First-principles data

Sc3CuAu2Si3 in Amm2, No. 38 by PBEsol → calculated E_g 0.0 eV
Ta2NbC3 in P-3m1, (10-10) surface, 10.9 Å film by PBEsol → calculated E_g 0.0 eV
SrPd2As2 in I4/mmm by LDA → density of electronic states g(E) within roughly 0.2 eV on either side of the Fermi level 0.384 states/eV per atom
Y3InP3N in P4/mmm by HSEsol → calculated E_g 0.0 eV
SOD-magnesia (001) surface, 3.8-Å-thick slab by HSEsol → E_vac − E_CBM 3.9 eV [experimental value: MgO (Fm-3m): electron affinity = 1 eV]
B2 CoFe (110) surface, 7.9-Å-thick slab by PBE → work function 4.9 eV
Nb2Se3 (010) surface in P2_1/m, No. 11, 3.4-Å-thick slab by PBEsol → work function 4.7 eV
B1 barium sulphide, neutral native Ba interstitial, 32-atom host supercell by PBE → maximum host-atom displacement Δr_max 0.475 Å
pyrite-type palladium diselenide by PBEsol → average volume per atom 20 Å^3/atom [experimental value: PdSe2 (Pbca): volume = 21.20 Å³/atom (diffraction)]
InAlSb2 (11-20) surface in P3m1, No. 156, 4.5-Å-thick slab by PBEsol → VBM depth below vacuum 5.2 eV
NaLaScNbO6 in C2/m, Ca substituting for La, 1 in 4 by PET-OMat-S (machine-learned potential) (remark: doubtful: the cells may differ in a second way, such as a distortion that only some of them made, so their differences needn't come from the stated change) → energy of substitution 2.9 eV
cadmium germanium nitride (11-20) surface in P3m1, No. 156, 4.9-Å-thick slab by PBEsol → calculated E_g 0.3 eV
2H-tin(IV) sulfide in P-3m1, No. 164, two-dimensional crystal, layer count 5 by PBE+D3(BJ) → VBM depth below vacuum 6.6 eV [experimental value: SnS2 (P-3m1): ionisation energy = 6.44 eV (single crystal, 300 K, slight surface contamination, possible band bending, XPS)]
Mn2ZnAl (110) surface in P4/mmm, No. 123, 7.7-Å-thick slab by PBEsol → density of electronic states g(E) within roughly 0.2 eV on either side of the Fermi level 0.888 states/eV per atom, degree of spin polarisation around E_F -35.78 %, highest spin magnetic moment among all atomic sites 3.226 μ_B
Hf2Sn2Se3S5 in Cm, No. 8, two-dimensional crystal, layer count 2 by MACE-MPA-0+D3(BJ) (machine-learned potential) → cleaving energy 0.4 J m-2
potassium tetrafluoronickelate in Fmmm, No. 69 by PBEsol+U → highest spin magnetic moment among all atomic sites 1.840 μ_B [experimental value: K2NiF4 (K2NiF4 type, I4/mmm): ordered moment = 2 μB (for Ni)]
platinum, substitutional Mn dopant, substituted fraction x = 1/27 by PBEsol → a-axis length 3.910 Å, average nearest-neighbor distance at the 12-coordinate dopant site 2.734 Å, per-atom volume change ΔV/V_0 -0.468 %
SnGe4 in C2/m, No. 12, neutral H interstitial, 30-atom host supercell by r2SCAN+D3(BJ)-ATM (remark: doubtful) → density of electronic states g(E) within roughly 0.4 eV on either side of the Fermi level 0.128 states/eV per atom
Ni3Fe in I4/mmm, No. 139, Cu dopant on a Fe site, 20% Cu doping by PBEsol → a-axis length 3.490 Å, c-axis lattice parameter 6.958 Å, average nearest-neighbor distance at the 12-coordinate dopant site 2.475 Å, per-atom volume change ΔV/V_0 0.035 %
GeBiSbTe4 in P2, No. 3 by PBE → E_form -0.1 eV per atom
SiGe in P-6m2 by PBE → a-axis length 3.949 Å, c-axis lattice parameter 13.03 Å
r-boron nitride in R3m, No. 160, two-dimensional crystal, 1 monolayer by r²SCAN → E_vac − E_CBM 0.8 eV [experimental value: BN (cubic, F-43m): electron affinity = -0.3 eV]
In2GaAs2Sb (11-20) surface in P3m1, No. 156, 8.6-Å-thick slab by PET-OMat-S (machine-learned potential) → surface energy per unit area 0.3 J m-2
CoNiSi2 in P4/mmm, No. 123 by PBE → density of electronic states g(E) within roughly 0.2 eV on either side of the Fermi level 0.528 states/eV per atom, average Fermi velocity 4.097 10⁵ m/s
α-WB in I41/amd, (110) surface, 4.4 Å film by PBE (remark: doubtful: it includes the strain energy of another functional's geometry) → surface energy per unit area 2.5 J m-2
gallium(III) antimonide (110) surface, 8.8-Å-thick slab by HSE03 → VBM depth below vacuum 4.8 eV [experimental value: ionisation energy = 4.91 eV ((110) face)]
TiSiC2 (11-20) surface in P3m1, No. 156, 8.1-Å-thick slab by PBE → VBM depth below vacuum 4.3 eV
AuInTe2 (11-20) surface in P3m1, No. 156, 6.9-Å-thick slab by PBE → VBM depth below vacuum 5.1 eV
Ge5Si2C in P3m1, No. 156, neutral Ge vacancy (site 3 of 5), 32-atom cell, chemical potentials of the pure elements by PBE (remark: doubtful: it includes the strain energy of another functional's geometry) → defect formation energy 2.3 eV
TiPtSe4 in P-3m1, Sc substituting for Ti, 1 in 4 by PBE+D3(BJ) → energy of substitution -1.1 eV
Pt2GeSi (100) surface in Pmma, No. 51, 9.8-Å-thick slab by PBEsol → surface energy per unit area 0.8 J m-2
PtPd5Si3 in Amm2, No. 38 by r²SCAN → calculated E_g 0.0 eV